Ni2Ge in P63/mmc, at 4.5 GPa; DFT (r2SCAN); cell parameter a 3.955 Å; c-axis lattice parameter 4.989 Å; theoretical density 9.336 g/cm3; avg. NN distance rNN 2.354 Å; distance from nickel to the closest atom in its first coordination shell 2.284 Å; longest center-to-vertex distance in the Ni coordination polyhedron 2.602 Å [measured: Ni2Ge (B8_1, P63/mmc) at ambient pressure: a = 3.934, c = 5.056 Å]
ordered InSe0.5S0.5 in P3m1, at 4.5 GPa; PBE+D3(BJ); cell parameter a 3.845 Å; c-axis lattice parameter 15.52 Å; theoretical density 5.694 g/cm3; avg. NN distance rNN 2.554 Å; distance from sulfur to the closest atom in its first coordination shell 2.506 Å; longest center-to-vertex distance in the S coordination polyhedron 2.506 Å
Cs2AgBiBr6 in Fm-3m; DFT (PBEsol); cell parameter a 11.19 Å; theoretical density 5.038 g/cm3; avg. NN distance rNN 3.002 Å; distance from bismuth to the closest atom in its first coordination shell 2.841 Å; longest center-to-vertex distance in the Bi coordination polyhedron 2.841 Å [measured: a = 11.27 Å (cubic double perovskite, single crystal, single-crystal X-ray diffraction)]
As4NI in P3m1; rev-vdW-DF2; cell parameter a 3.521 Å; theoretical density 5.717 g/cm3; avg. NN distance rNN 2.507 Å
PbSrNb2O6 in P4/mmm, +2.4% biaxial strain in the (001) plane; DFT (r2SCAN); cell parameter a 4.140 Å; c-axis lattice parameter 7.998 Å; theoretical density 6.986 g/cm3; avg. NN distance rNN 2.201 Å; distance from lead to the closest atom in its first coordination shell 2.904 Å; longest center-to-vertex distance in the Pb coordination polyhedron 2.927 Å
BaMg2Bi2 in P-3m1; DFT (PBE); cell parameter a 4.919 Å; c-axis lattice parameter 8.328 Å; theoretical density 5.746 g/cm3; avg. NN distance rNN 3.104 Å; distance from barium to the closest atom in its first coordination shell 3.594 Å; longest center-to-vertex distance in the Ba coordination polyhedron 3.594 Å [measured: a = 4.86, c = 8.22 Å (diffraction), density = 5.95 g/cm³ (Al2CaSi2 type, X-ray density)]
Ba4AuMnO6 in Cmcm; PBE+U; cell parameter a 13.11 Å; b lattice parameter 5.891 Å; c-axis lattice parameter 11.76 Å
MoTe2, sheet; DFT (PBEsol); cell parameter a 3.483 Å; avg. NN distance rNN 2.700 Å; vertical height h between the lowest and highest atoms 3.605 Å; distance from molybdenum to the closest atom in its first coordination shell 2.700 Å; longest center-to-vertex distance in the Mo coordination polyhedron 2.700 Å
Zr2TiGeO8 in Cm, +2% biaxial strain in the (100) plane; DFT (r2SCAN); cell parameter a 12.34 Å; b lattice parameter 3.929 Å; c-axis lattice parameter 6.992 Å; theoretical density 4.424 g/cm3; avg. NN distance rNN 1.896 Å; distance from titanium to the closest atom in its first coordination shell 1.815 Å
Sr2HfZrO6 in P4/mmm, at 10 GPa; DFT (PBEsol); cell parameter a 5.719 Å; c-axis lattice parameter 4.043 Å; theoretical density 6.794 g/cm3; avg. NN distance rNN 2.185 Å; distance from hafnium to the closest atom in its first coordination shell 2.013 Å; longest center-to-vertex distance in the Hf coordination polyhedron 2.022 Å
TaMoCo6 in P4/mmm, at 7.5 GPa; DFT (PBEsol); cell parameter a 5.011 Å; c-axis lattice parameter 3.539 Å; theoretical density 11.78 g/cm3; avg. NN distance rNN 2.477 Å; distance from molybdenum to the closest atom in its first coordination shell 2.479 Å; longest center-to-vertex distance in the Mo coordination polyhedron 2.505 Å
Li2Zn2GaSb in Pm, -1.2% biaxial strain in the (001) plane; DFT (PBE); cell parameter a 7.628 Å; b lattice parameter 4.360 Å; c-axis lattice parameter 9.868 Å; theoretical density 5.102 g/cm3; avg. NN distance rNN 2.624 Å; distance from zinc to the closest atom in its first coordination shell 2.474 Å
Cr3Ta3C4 in P-3m1, at 5 GPa; DFT (PBEsol); cell parameter a 3.014 Å; c-axis lattice parameter 14.15 Å; theoretical density 11.14 g/cm3; avg. NN distance rNN 2.050 Å; mean distance between the Ta site and its first-shell neighbors 2.161 Å
ordered MgS0.5Te0.5 in P3m1; DFT (PBEsol); cell parameter a 4.277 Å; c-axis lattice parameter 6.936 Å; theoretical density 3.147 g/cm3; avg. NN distance rNN 2.532 Å; distance from tellurium to the closest atom in its first coordination shell 2.713 Å; longest center-to-vertex distance in the Te coordination polyhedron 2.796 Å
CuAu-ordered GaAlAs2 in P-4m2; DFT (PBE); cell parameter a 4.062 Å; c-axis lattice parameter 5.732 Å; theoretical density 4.328 g/cm3; avg. NN distance rNN 2.483 Å; distance from gallium to the closest atom in its first coordination shell 2.491 Å; longest center-to-vertex distance in the Ga coordination polyhedron 2.491 Å
NiAs-type MnSe in P63/mmc, +1% biaxial strain in the (0001) plane; DFT (PBE); cell parameter a 3.822 Å; c-axis lattice parameter 6.113 Å; theoretical density 5.750 g/cm3; avg. NN distance rNN 2.684 Å; distance from manganese to the closest atom in its first coordination shell 2.684 Å; longest center-to-vertex distance in the Mn coordination polyhedron 2.684 Å [measured: unstrained MnSe (NiAs type, P63/mmc): a = 3.87, c = 6.3 Å (powder, 4.2 K, neutron diffraction); unstrained MnSe (α, NaCl type, Fm-3m): density = 5.456 g/cm³ (X-ray lattice constant)]
WMoS2Se2 in P3m1; PBE+D3(BJ); cell parameter a 3.214 Å; c-axis lattice parameter 24.84 Å; theoretical density 7.501 g/cm3; avg. NN distance rNN 2.459 Å; distance from molybdenum to the closest atom in its first coordination shell 2.405 Å; longest center-to-vertex distance in the Mo coordination polyhedron 2.523 Å
CrMoS6 in P4/mmm, at 4 GPa; DFT (PBEsol); cell parameter a 4.480 Å; c-axis lattice parameter 8.938 Å; theoretical density 3.151 g/cm3; avg. NN distance rNN 2.217 Å; Cr-site bond length averaged over the 6 nearest neighbours 2.219 Å
L10 NiFe, started as P4/mmm; DFT (PBEsol); cell parameter a 2.467 Å; c-axis lattice parameter 3.534 Å; theoretical density 8.844 g/cm3; avg. NN distance rNN 2.467 Å; minimum nearest-neighbour distance for Ni 2.467 Å [measured: a = 2.533, c = 3.582 Å (tetrataenite, tetraauricupride type, primitive tetragonal cell, Z=1); NiFe (tetrataenite, P4/mmm): density = 8.28 g/cm³]
ferroelectric LiTaO3 in R3c, +1.2% biaxial strain in the (0001) plane; DFT (PBE); cell parameter a 5.256 Å; c-axis lattice parameter 13.83 Å; theoretical density 7.104 g/cm3; avg. NN distance rNN 1.967 Å; distance from lithium to the closest atom in its first coordination shell 2.103 Å; longest center-to-vertex distance in the Li coordination polyhedron 2.326 Å [measured: unstrained LiTaO3 (3m, R3c): density = 7.45 g/cm³ (single crystal); unstrained LiTaO3 (R3c): a = 5.151, c = 13.775 Å (synchrotron powder X-ray diffraction)]
Tm2V17B2 in C2/m; DFT (PBE); cell parameter a 10.23 Å; b lattice parameter 8.795 Å; c-axis lattice parameter 6.988 Å; lattice angle β of the conventional cell 99.40 deg
SnCr3O7 in P21/m; PBE+U; cell parameter a 6.466 Å; b lattice parameter 3.718 Å; c-axis lattice parameter 10.58 Å; lattice angle β of the conventional cell 96.60 deg
InGaAl2O6 in R3; DFT (PBE); cell parameter a 5.069 Å; c-axis lattice parameter 13.49 Å; theoretical density 5.549 g/cm3; avg. NN distance rNN 1.926 Å; distance from aluminum to the closest atom in its first coordination shell 1.888 Å; longest center-to-vertex distance in the Al coordination polyhedron 2.011 Å
AgInBi2O7 in I-4m2, at 2.5 GPa; DFT (PBEsol); cell parameter a 4.122 Å; c-axis lattice parameter 18.67 Å; theoretical density 7.878 g/cm3; avg. NN distance rNN 2.148 Å; In-site bond length averaged over the 8 nearest neighbours 2.531 Å